Computed values

formula & symmetry & system & measured & functional & remark & result \\
\hline
tetragonal Ru$_{2}$CaAs$_{2}$ & I4/mmm & - & - & r2SCAN & - & average volume per atom 18.1 Å3/atom \\
tetragonal Ta$_{8}$LaN & I4/mmm & - & - & r2SCAN & - & bulk modulus B 180 GPa \\
monoclinic IrCaBaH$_{5}$ & C2/m & - & - & r2SCAN & - & formation enthalpy -0.67 eV per atom \\
hexagonal PbGaRh$_{2}$ & P6$_{3}$/mmc & - & - & r2SCAN & - & formation enthalpy -0.34 eV per atom \\
rhombohedral ordered Na$_{0.75}$Li$_{0.25}$ & R$\bar{3}$m & - & - & r2SCAN & - & computed VBM–CBM gap 0.00 eV \\
tetragonal Pd$_{4}$Rh$_{8}$Te$_{5}$ & I4/m & - & - & r2SCAN & - & formation enthalpy -0.22 eV per atom \\
orthorhombic HgNa$_{2}$Cl$_{4}$ & Cmmm & - & - & r2SCAN+rVV10 & - & density 3.78 g/cm³; E$_{hull}$ (compound itself excluded from the hull) 12 meV/atom; crystal binding energy relative to isolated atoms 2.76 eV per atom \\
monoclinic SnBi$_{2}$O$_{5}$ & C2/c & - & - & r2SCAN & - & net magnetization 0.00 Bohr magnetons per atom \\
rhombohedral Bi$_{4}$MgDy$_{3}$ & R3m & - & - & r2SCAN & 4f moments left out & net magnetization 0.00 Bohr magnetons per atom \\
Pr2(O2)3 & R-3c & - & - & HSE06 & 4f levels left out & computed E$_{g}$^dir 5.72 eV \\
tetragonal Be$_{2}$CuRh$_{3}$ & P4/mmm & - & - & r2SCAN & - & shear modulus 95 GPa; Young's modulus E 248 GPa \\
BaV(BO3)2 & R-3 & - & - & r2SCAN+U & - & density 4.30 g/cm³; E$_{hull}$ (compound itself excluded from the hull) 41 meV/atom \\
TiTcO4 & Cmmm & element: Tc & - & PBEsol+U+V & - & average Hubbard interaction ⟨U⟩ by the linear-response (LR) method 5.04 eV; linear-response inter-site V averaged over the ligands 1.29 eV; d character of the VBM (PBEsol+U+V) 28 % \\
rhombohedral Al$_{4}$SiO$_{2}$N$_{4}$ & R3m & - & Al4SiO2N4 (15R): density = 3.39 g/cm³ (calculated from lattice parameters) & r2SCAN & - & density 3.53 g/cm³; E$_{hull}$ (compound itself excluded from the hull) 139 meV/atom; crystal binding energy relative to isolated atoms 5.91 eV per atom \\
monoclinic SnNa$_{2}$S$_{3}$ & Cc & - & - & PBEsol & - & average volume per atom 24.2 Å3/atom \\
rhombohedral LuRbSe$_{2}$ & R$\bar{3}$m & - & volume = 29.06 Å³/atom (153 K, diffraction) & PBE & - & average volume per atom 30.0 Å3/atom \\